According to PET-MAD-S 1.6 (machine-learned potential), Pt3AuAs8 (space group R-3, rhombohedral) has a volume of 18.7 Å³/atom.

According to PBEsol+D3(BJ), alpha-quartz GeO2 (space group P3121) has a volume of 13.2 Å³/atom. Experimentally, it has a volume of 13.54 Å³/atom (298 K, diffraction).

At the HSE06 level, Cs2SeS2 (space group Cmc2_1, orthorhombic) (under uniaxial strain of -3% in the [001] direction) shows a mean electron effective mass of 0.61 m_e.

According to PBEsol, Co2PtAl4 (space group Imm2, orthorhombic) has a bulk modulus of 154 GPa.

According to rVV10, C7H8S (space group P21) (at 2 GPa) (remark: doubtful: the cell isn't fully relaxed) has a volume of 9.1 Å³/atom.

According to PET-OMAD-S (machine-learned potential), Ag2Al3 (space group P-3m1) has a formation energy of 0.01 eV/atom.

At the PBEsol level, MgAg2SnS4 (space group I-42m, tetragonal) shows a theoretical smallest direct gap of 0.443 eV.

According to HSE06, Co2NiPtAl4 (space group Pmm2, orthorhombic) (remark: doubtful) has a volume of 12.5 Å³/atom.

According to PBEsol, CaLaIr3Rh (space group R-3m, rhombohedral) (in the SrCaIr3Rh lattice) has a density of states within about 0.4 eV of the Fermi level of 0.797 states/eV per atom.

At the LDA level, UCoAl4 (space group P-62m, hexagonal) (under uniaxial strain of +3% in the [0001] direction) shows a net magnetic moment of 0.23 μB/atom.

According to r2SCAN, Ti4NbCu3 (space group P4/mmm, tetragonal) has a density of 6.475 g/cm³, a mean distance to the nearest neighbour of 2.669 Å, a lattice constant a of 3.087 Å, a lattice constant c of 12.78 Å and a mean distance from the Nb site to its 8 nearest neighbours of 2.822 Å.

At the PBEsol+DMFT level, NbPt (space group Pmma, orthorhombic) shows a largest lasting moment of a d shell in the paramagnet of 0.188 μB, a largest instantaneous moment of a d shell of 1.743 μB and a mass enhancement of the quasiparticles of 1.128.